{"compound": "HfZrZn2", "space_group": "P4/mmm", "method": "PBEsol", "bulk modulus B0 [GPa]": 123}
{"compound": "SrCO3", "space_group": "R3m", "system": "+1% uniaxial strain along [1-100]", "method": "r2SCAN+D3(BJ)-ATM", "strain energy [meV per atom]": 0.498, "applied uniaxial stress (σ > 0 for tension) [GPa]": 1.264}
{"compound": "LiYPtSi", "space_group": "F-43m", "method": "AM05", "remark": "doubtful", "electron effective mass [m0]": 0.52}
{"compound": "ZrPbO3", "space_group": "Imma", "method": "PBEsol", "V/N [Å^3/atom]": 14.0, "experimental value": "ZrPbO3 (Pbam): volume = 14.27 Å³/atom (100 K, diffraction)"}